First-principles data

- TiTa3Co8 (space group #115): GGA-PBEsol volume per atom 12 Å³/atom
- CoSe (space group #63), +2% biaxial strain in the (001) plane: MACE-MPA-0 (machine-learned potential) strain energy 8.258 meV per atom, ⟨σ∥⟩ (tension positive) 4.238 GPa
- SiGe (space group P3m1): GGA-PBEsol lattice parameter a 3.932 Å, cell length c 9.610 Å, calculated density 3.898 g/cc, mean distance to the closest neighbouring atom 2.386 Å, shortest Si–X distance (X in the first shell) 2.346 Å, first-shell Si bond distance (max.) 2.408 Å
- InGa2P2Sb (space group #156): GGA-PBE volume per atom 26 Å³/atom
- SnCl3 (space group #162): rev-vdW-DF2 formation energy per atom -1.0 eV per atom
- In4SbAs3 (space group P3m1), +1.6% biaxial strain in the (0001) plane: PBEsol0 (remark: doubtful: the step to a band edge, which was taken from another method's bands, may not hold here) calculated E_gap 0.6 eV
- Ru2NiAl3 (space group #47): DFT-LDA volume per atom 12 Å³/atom
- CdZnSn4O10 (space group #38), +2% biaxial strain in the (010) plane: r2SCAN meta-GGA (remark: doubtful) strain energy 7.871 meV per atom
- Cu2InScO4 (space group #164), on the lattice of Cu2InAlO4: GGA-PBE mean distance to the closest neighbouring atom 1.889 Å, mean bond length between the Sc site and its 6 nearest neighbours 2.077 Å
- half-Heusler HfNiSi, -2.25% biaxial strain in the (001) plane: PET-OMat-S (machine-learned potential) (remark: without LO-TO splitting) highest-frequency Γ mode without LO–TO splitting 337 1/cm
- LiBeSb (space group #186): PET-OMAD-S (machine-learned potential) volume per atom 16 Å³/atom; vs experiment: volume 16.78 Å³/atom (diffraction)
- Ga3PAs2 (space group #44), on the lattice of In3PAs2: GFN1-xTB (tight binding) compression modulus 27 GPa
- LiOH (space group #129), -1.6% uniaxial strain along [110]: PBE+D3(BJ) lattice parameter a 3.478 Å, calculated density 1.604 g/cc, mean distance to the closest neighbouring atom 1.292 Å, shortest O–X distance (X in the first shell) 0.969 Å, first-shell O bond distance (max.) 0.969 Å, mean ε_trans 0.433 %; vs experiment: unstrained LiOH (red PbO type, P4/nmm): a = 3.546, c = 4.334 Å; unstrained LiOH (tetragonal, P4/nmm): density 1.46 g/cm³ (298 K)
- PtIrSi2 (space group #31), +1% biaxial strain in the (001) plane: GGA-PBEsol lattice parameter a 3.578 Å, lattice constant b 5.482 Å, cell length c 5.978 Å, calculated density 12.56 g/cc, mean distance to the closest neighbouring atom 2.408 Å, shortest Pt–X distance (X in the first shell) 2.407 Å
- Be4I5Br3 (space group #1): DFT-LDA mh* (harmonic average over directions) 3.239 m0
- 2H-SnS2 (space group #164), +3% biaxial strain in the (0001) plane: r2SCAN+D3(BJ) strain energy 19.09 meV per atom, ⟨σ∥⟩ (tension positive) 4.321 GPa
- HfW3Mo2N6 (space group #12): SevenNet-0 (machine-learned potential) lowest zone-center optical phonon frequency (negative if imaginary) 68.26 1/cm
- NbPtS2Se2 (space group #44): GGA-PBEsol mean density of states in a window of roughly ±0.4 eV centred on EF 0.443 states/eV per atom
- SnAl2 (space group P6222): PET-OMat-S (machine-learned potential) formation energy per atom 0.2 eV per atom
- TaCo2Ag (space group #225), on the lattice of TaRu2Ag: GGA-PBE mean distance to the closest neighbouring atom 2.730 Å, mean bond length between the Co site and its 8 nearest neighbours 2.730 Å
- CdSn3O4 (space group P4mm): rev-vdW-DF2 average electron effective mass 0.95 m0
- LaFeO3 (space group Pm-3m), at 3 GPa: GGA-PBEsol mean density of states in a window of roughly ±0.2 eV centred on EF 0.482 states/eV per atom, DOS spin polarization near EF -65.35 %, highest spin moment of any atom 2.348 μB; vs experiment: LaFeO3 (Pnma) at ambient pressure: ordered moment 4.6 μB (for Fe)
- Fe4Ta2O9 (space group #165), +1.5% biaxial strain in the (0001) plane: GGA-PBE volume per atom 11 Å³/atom
- Fe4N (space group #215): revTPSS mean density of states in a window of roughly ±0.2 eV centred on EF 0.969 states/eV per atom, DOS spin polarization near EF -57.98 %, highest spin moment of any atom 2.288 μB; vs experiment: Fe4N (γ', Pm-3m): ordered moment 2.01 μB (for Fe, Fe(II) face-centre site, neutron or hyperfine field)